Simulation summary

Within MS1, Ba3FeSn2O9 (P-3m1) (at 2.5 GPa) is found to have a magnetic moment of 0.27 μB/atom.
tetragonal Fe5Sn (P4/mmm) was studied in LDA (remark: doubtful: it includes the strain energy of another functional's geometry), where its formation energy equals 0.21 eV/atom.
monoclinic C5H5FIN (P21/m) was studied in r2SCAN+D3(BJ), where its average volume per atom equals 13.6 A^3/atom.
rhombohedral Bi3Se4 (R-3m) (-3% biaxial strain parallel to (0001)) was studied in LDA, where its average volume per atom equals 27.3 A^3/atom. Measurements on unstrained Bi3Se4 (R-3m) find a volume of 29.67 Å³/atom (diffraction).
Within r2SCAN, Cd3Mg3Se2Te4 (Cm) is found to have an average volume per atom of 32.2 A^3/atom.
tetragonal Lu4SiSe3 (I4/mmm) was studied in PET-OMat-S (machine-learned potential), where its VRH shear modulus G equals 43.92 GPa, its Young's modulus (Voigt–Reuss–Hill average) equals 110.8 GPa, its elastic stiffness c11 equals 199.2 GPa, its elastic stiffness c12 equals 21.89 GPa, its elastic stiffness c13 equals 21.23 GPa and its elastic stiffness c33 equals 169.4 GPa.
rhombohedral Cd3MnTe4 (R3m) (spin polarization neglected) was studied in PBEsol, where its total energy relative to the ferromagnetically initialized calculation equals 1799 meV per Mn atom.
Within PBEsol, monoclinic ordered Rb1.5K0.5CuAs (Pm) (keeping the Rb3KCu2P2 lattice) is found to have a harmonic mean of the directional hole effective masses of 1.744 m_0.
orthorhombic Fe5PtNi6 (Cmmm) was studied in PBEsol, where its formation energy equals -0.07 eV/atom.
rhombohedral Sc3Y2Ga2N7 (R3m) (+2.4% (0001) biaxial strain, out-of-plane dimension fixed) was studied in HSE06, where its theoretical lowest direct bandgap equals 2.315 eV.
tetragonal Cr3Pt12Al (P4/mmm) was studied in HSE06, where its average DOS within approximately ±0.4 eV of the Fermi level equals 0.620 states/eV per atom, its spin polarisation in the vicinity of the Fermi level equals 31.40 % and its largest on-site spin moment equals 3.382 μ_B.
Within r2SCAN+rVV10, trigonal Mn2Ga2Se5 (P-3m1) (remark: not the ground state) is found to have a magnetic moment of 1.11 μB/atom.
orthorhombic MnPd5 (Amm2) (+1.5% [100] uniaxial strain, lateral dimensions fixed) was studied in PBEsol, where its average DOS within approximately ±0.4 eV of the Fermi level equals 1.298 states/eV per atom, its largest on-site spin moment equals 3.943 μ_B, its E_strained − E_unstrained equals 2.792 meV per atom and its σ_uniaxial (tensile > 0) equals 4.028 GPa.
Within PET-OMat-S (machine-learned potential), monoclinic W5Mo7 (P2/m) is found to have an average volume per atom of 16.0 A^3/atom.
Y2CrTeO8 (Cmmm) was studied in SOGGA11, where its magnetic moment equals 0.17 μB/atom.
Within r2SCAN+rVV10, trigonal SnSiTe3 (P-31m) (+1.5% biaxial strain parallel to (0001)) is found to have an average DOS within approximately ±0.2 eV of the Fermi level of 0.409 states/eV per atom, an E_strained − E_unstrained of 3.131 meV per atom and a half-trace of the in-plane stress tensor (compression negative) of 1.077 GPa.
monoclinic YAlTa2O8 (P2) was studied in SevenNet-0 (machine-learned potential), where its bulk modulus K equals 171 GPa.
Within HSE06, ZnGa2SnO6 (R3) (+3% uniaxial strain along [11-20], other dimensions held) is found to have a theoretical band gap Eg of 3.46 eV.
Within r2SCAN, In2B2Al3As7 (R3m) (-3% biaxial strain in the (0001) plane) is found to have a lattice parameter a of 3.818 Å, a unit cell dimension c of 69.41 Å, a mass density of 4.870 g/cc, a mean nearest-neighbor separation of 2.303 Å, a minimum first-shell coordination distance d_min of B of 2.055 Å and a first-shell B bond distance (max.) of 2.079 Å.
Within MACE-MPA-0 (machine-learned potential), rhombohedral RuPd2Si4 (R-3m) is found to have a lowest optical-branch frequency at the BZ center (negative for an imaginary mode) of 78.90 cm⁻¹.
Within HSE06, monoclinic Al2ZnSnN4 (Pm) (keeping the Sc2ZnSnN4 lattice) is found to have a theoretical band gap Eg of 1.68 eV.
Within PET-OMAD-S (machine-learned potential), PdIn (Pm-3m) (-3% biaxial strain in the (111) plane) is found to have an E_strained − E_unstrained of 21.23 meV per atom and a half-trace of the in-plane stress tensor (compression negative) of -6.622 GPa.
orthorhombic La2OsRhSi4 (Amm2) (+2% strain applied along the [100] axis) was studied in PET-OMAD-S (machine-learned potential), where its average volume per atom equals 18.6 A^3/atom.
Within HSE06, orthorhombic KNbO3 (+3% [001]/[100] shear strain) (remark: doubtful: the cells may differ in a second way, such as a distortion that only some of them made, so their differences needn't come from the stated change) is found to have an electron effective mass of 0.56 m_0.
Within HSE06, HfTa2N (P4/nmm) is found to have a formation energy of -0.87 eV/atom.
rhombohedral SrLa2SnO6 (R3) (+1% biaxial strain parallel to (0001)) was studied in PBEsol, where its electron effective mass equals 0.54 m_0.
Within HSE06, tetragonal PtPd4Zn5 (P4/mmm) (remark: doubtful: it includes the strain energy of another functional's geometry) is found to have a formation energy of -0.71 eV/atom.
Within PBEsol, tetragonal Ca2Au4GaGe3 (P-4m2) (+1% strain applied along the [001] axis) is found to have an average volume per atom of 20.2 A^3/atom.
Within SevenNet-l3i5+D3(BJ) (machine-learned potential), orthorhombic InAl5SbAs5 (Pmm2) is found to have a formation energy of -0.33 eV/atom.
CdMg2Zn2SeTe4 (Cm) was studied in r2SCAN, where its electron effective mass equals 0.17 m_0.
Within MACE-MPA-0 (machine-learned potential), rhombohedral SiAl2C (R-3m) is found to have a VRH shear modulus G of 35.05 GPa, a Young's modulus (Voigt–Reuss–Hill average) of 95.42 GPa, an elastic stiffness c11 of 204.7 GPa, an elastic stiffness c12 of 66.82 GPa, an elastic stiffness c13 of 45.16 GPa and an elastic stiffness c33 of 317.8 GPa.
Within PBEsol, trigonal Mg2SiSe4 (P-3m1) is found to have a harmonic mean of the directional hole effective masses of 1.671 m_0, a VRH shear modulus G of 21.19 GPa, a Young's modulus (Voigt–Reuss–Hill average) of 55.14 GPa, an elastic stiffness c11 of 65.10 GPa and an elastic stiffness c12 of 34.83 GPa.